Measurements on bulk RbF (Fm-3m) find a band gap of 10.3 eV.
Q: What does LAK give for the (001) surface of RbF in Fm-3m (5.5 Å film)?
A: The calculated smallest direct gap is 5.684 eV.

Q: What does GGA-PBEsol give for the (110) surface of Fe2CoNi in P4/mmm (4.1 Å film)?
A: The mean distance to the nearest neighbour is 2.346 Å, the distance between the film's outermost nuclei is 2.169 Å and the shortest distance between two atoms is 2.338 Å.